[MACE-MPA-0 (machine-learned potential)] BaAl2TiO6 (R32) (remark: without LO-TO splitting): maximum zone-center phonon frequency (no LO-TO splitting) = 769 cm⁻¹
[revPBE] Cu4KSe3 (P4/mmm): calculated E_gap = 0.00 eV [measured: band gap 0 eV (metallic, no gap)]
[DFT-r2SCAN] Mo2S3Te, sheet, -3% biaxial strain in its plane: calculated Eg^dir = 1.599 eV
[DFT-PBE] GaLuN2 (R-3m) (remark: doubtful: it includes the strain energy of another functional's geometry): formation energy = -0.91 eV per atom
[PBE+D3] HgCdI4 (P-4m2), (001) plane strained biaxially by -2.25% (remark: without LO-TO splitting): maximum zone-center phonon frequency (no LO-TO splitting) = 171 cm⁻¹
[DFT-PBEsol] PtFe2Co (P4/mmm), at the lattice parameters of RuFe2Pt: net spin moment = 0.00 μB/atom
[DFT (LDA)] Al3Ga3In2N8 (Pm), (001) plane strained biaxially by -1%: calculated E_gap = 1.13 eV
[DFT-r2SCAN] TaScO4 (C2/c): formation energy = -3.43 eV per atom
[DFT-HSE06] SnNaP (P6_3mc): calculated E_gap = 1.18 eV [measured: band gap 0.95 eV (powder, diffuse reflectance)]
[DFT-PBE] Cs6OCl4 (R-3c): mean atomic volume = 40.8 Å3/atom [measured: volume 38.18 Å³/atom (diffraction)]
[MACE-MPA-0 (machine-learned potential)] Hf4ZrC2N3 (Imm2), +1% biaxial strain in the (001) plane: mean atomic volume = 12.2 Å3/atom
[DFT-PBE] Mg5Ge3H (I4/mcm): near-Fermi-level density of states (DOS, window half-width ≈ 0.4 eV) = 0.241 states/eV per atom
[RPBE] Pb4Te3Se (Pm-3m) (remark: doubtful: so small a gap may close between the k-points): calculated E_gap = 0.04 eV
[DFT-PBEsol] Ag2Pb2CTe (P-6m2): mean atomic volume = 23.1 Å3/atom
[DFT (LDA)] CrB-type NiB, uniaxial strain ε = +1.5% along [001]: near-Fermi-level density of states (DOS, window half-width ≈ 0.2 eV) = 0.274 states/eV per atom, average Fermi velocity = 4.978 10⁵ m/s, energy relative to the unstrained structure = 1.474 meV per atom, σ_uniaxial (tensile > 0) = 4.169 GPa
[HSE06@PBE] Zn3SSeTe (P3m1), +1.5% biaxial strain in (0001), no Poisson relaxation: calculated E_gap = 1.08 eV
[GW (G0W0 from PBE)] TlCl (Fm-3m), uniaxial strain ε = +0.75% along [001]: calculated Eg^dir = 3.965 eV [measured: unstrained TlCl (Pm-3m): smallest direct gap 3.42 eV]
[revPBE] Al2PdSi2 (P-3m1): near-Fermi-level density of states (DOS, window half-width ≈ 0.2 eV) = 0.303 states/eV per atom
[revTPSS] AlGa2InO6 (R3): electron band mass = 0.23 m_e
[PBE+D3(BJ)] Bi4Sb2Te9 (C2/m) (remark: doubtful: the gap is so narrow that the bands may be crossed or inverted): calculated E_gap = 0.14 eV
[PBE+D3(BJ)] Pt3ZrSe5Te3 (P3m1), (0001) plane strained biaxially by +1%: lattice parameter along the a axis = 3.903 angstrom, c-axis length = 20.89 angstrom, crystallographic density Dx = 8.765 g/cm^3, average distance from each atom to its closest neighbor = 2.638 angstrom, shortest Se nearest-neighbour distance = 2.554 angstrom, maximum first-shell bond length around selenium = 2.733 angstrom
[DFT (LDA)] ScF3 (Fm-3m) (remark: without LO-TO splitting): maximum zone-center phonon frequency (no LO-TO splitting) = 474 cm⁻¹ [measured: ScF3 (Pm-3m): highest zone-centre phonon 520 cm⁻¹ (powder, infrared absorption band)]
[DFT-r2SCAN] AlSrLi3Te4 (P-43m), (001) plane strained biaxially by -2%: electron band mass = 0.34 m_e
[DFT (LDA)] TlGaF4 (I-4m2): electron band mass = 0.50 m_e
[SCAN] In2TeSe (R3m) (remark: doubtful: it includes the strain energy of another functional's geometry): formation energy = -0.50 eV per atom
[MEAM (force field)] Ni6FeMn (Cmmm), (001) plane strained biaxially by -1.5%: energy relative to the unstrained structure = 3.808 meV per atom, mean in-plane stress σ∥ (positive = tensile) = -3.682 GPa
[MACE-MPA-0 (machine-learned potential)] Ti7ZrN8 (P2/m), uniaxial strain ε = +1.2% along [001]: mean atomic volume = 10.0 Å3/atom
[DFT-r2SCAN] Mo5W3N8 (P-3m1): near-Fermi-level density of states (DOS, window half-width ≈ 0.4 eV) = 0.353 states/eV per atom
[DFT-PBEsol] TiMoN2 (P-3m1): mean atomic volume = 9.6 Å3/atom
[LAK] MoAsBr (P-6m2) (remark: doubtful: it includes the strain energy of another functional's geometry): formation energy = 0.01 eV per atom
[DFT-PBEsol] Ni2CoFe2 (I4mm) (remark: doubtful): near-Fermi-level density of states (DOS, window half-width ≈ 0.2 eV) = 0.967 states/eV per atom, DOS spin polarization near EF = -49.51 %
[DFT-PBE] PtSn3S8 (R-3m): formation energy = -0.38 eV per atom